Simulation summary

orthorhombic CoNi2Si6 (#71) was studied in DFT (r2SCAN), where its V/N equals 12.7 Å³ per atom.
Within PBE+D3(BJ), monoclinic ordered CdS0.75Se0.25 (#8) (at 6 GPa) is found to have a V/N of 23.6 Å³ per atom.
Within DFT (LDA), monoclinic Y2ScAlN4 (#10) is found to have a V/N of 11.8 Å³ per atom.
GeSi2N4 (Imma) (-1.6% biaxial strain in the (001) plane) was studied in SevenNet-l3i5 (machine-learned potential), where its V/N equals 8.8 Å³ per atom.
Within DFT (PBE), tetragonal Bi4P (#139) is found to have a V/N of 28.5 Å³ per atom.
CeLaCo2Si2 (P4mm) was studied in DFT (PBEsol), where its V/N equals 18.3 Å³ per atom.
rhombohedral Cs2LiCoF6 (#166) was studied in SevenNet-0 (machine-learned potential), where its V/N equals 16.1 Å³ per atom.
BaPbSn2O6 (P4/mmm) (+1% uniaxial strain along [100]) was studied in DFT (PBEsol), where its V/N equals 13.9 Å³ per atom.
Within DFT (PBEsol), orthorhombic KLaTi2O6 (#38) (ε_biax = -2% in the (001) plane) is found to have a V/N of 11.5 Å³ per atom.
In4PAs2Sb (R3m) (-2.25% biaxial strain in the (0001) plane) was studied in GFN1-xTB (tight binding), where its V/N equals 28.5 Å³ per atom.
orthorhombic CuSe (copper(II) selenide) (#59) was studied in r2SCAN+D3(BJ), where its V/N equals 17.9 Å³ per atom. As measured, CuSe (P63/mmc) has a volume of 19.31 Å³/atom (diffraction).
Within DFT (LDA), rhombohedral AuPO2 (#166) is found to have a V/N of 12.5 Å³ per atom.
zinc-blende tantalum carbide was studied in DFT (PBEsol), where its V/N equals 13.8 Å³ per atom. Measurements on TaC (Fm-3m) find a volume of 11.04 Å³/atom (diffraction).
Within rev-vdW-DF2, rhombohedral SnGe4STe4 (#160) (ε_biax = +1.5% in the (11-20) plane) is found to have a V/N of 27.7 Å³ per atom.
cubic K2AuScCl6 (#225) was studied in PET-OMat-S (machine-learned potential), where its V/N equals 28.4 Å³ per atom.
Within DFT (PBE), trigonal ordered Sn0.25Si0.625Ge0.125 (#156) ([11-20] axis strained uniaxially by +1%) is found to have a V/N of 24.6 Å³ per atom.
Within DFT (PBE), VPtSi (P-62m) (remark: not the ground state) is found to have a V/N of 14.4 Å³ per atom.
rhombohedral Y2O3 (yttrium oxide) (#166) was studied in PET-MAD-S 1.6 (machine-learned potential), where its V/N equals 24.1 Å³ per atom. Measurements on Y2O3 (Ia-3) find a volume of 14.91 Å³/atom (diffraction).
cubic HfSe2 (hafnium diselenide) (#225) was studied in SCAN, where its V/N equals 22.9 Å³ per atom.
Within DFT (PBEsol), RhCo (P-6m2) is found to have a V/N of 12.3 Å³ per atom.
tetragonal Zn3SeTe2 (#119) ([001] axis strained uniaxially by +1.2%) was studied in Stillinger-Weber (force field), where its V/N equals 26.6 Å³ per atom.
trigonal ordered Sn0.5Ge0.5O2 (#150) was studied in DFT (PBEsol), where its V/N equals 20.4 Å³ per atom.
tetragonal CdSnO2 (#107) was studied in DFT (LDA), where its V/N equals 17.7 Å³ per atom.
SnSi5 (P3m1) was studied in PET-OMAD-S (machine-learned potential), where its V/N equals 22.1 Å³ per atom.
Within PET-OMAD-S (machine-learned potential), trigonal ScBAl2N4 (#156) is found to have a V/N of 10.3 Å³ per atom.
monoclinic ordered InP0.875As0.125 (#8) (ε_biax = -1% in the (010) plane) was studied in PET-MAD-S 1.6 (machine-learned potential), where its V/N equals 25.7 Å³ per atom.
cubic SiO2 (silica) (#227) (at 4.5 GPa) was studied in PET-OMat-S (machine-learned potential), where its V/N equals 16.8 Å³ per atom. In experiments on SiO2 (Fd-3m) at ambient pressure, the volume is 15.04 Å³/atom (diffraction).
Within DFT (PBE), ZrTiFe4 (P-3m1) is found to have a V/N of 13.7 Å³ per atom.
Within DFT (PBEsol), YInN2 (P-3m1) is found to have a V/N of 13.4 Å³ per atom.
trigonal W2MoS6 (#156) (ε_biax = +3% in the (0001) plane) was studied in GFN1-xTB (tight binding) (remark: doubtful: it relaxed to a cell whose proportions differ from the given one's by over 8%), where its V/N equals 17.9 Å³ per atom.
matlockite-type BaFBr was studied in PET-OMat-S+D3(BJ) (machine-learned potential), where its V/N equals 25.6 Å³ per atom. Experiment gives it a volume of 25.20 Å³/atom (diffraction).
Within DFT (PBEsol), half-Heusler DyPtBi is found to have a V/N of 24.7 Å³ per atom.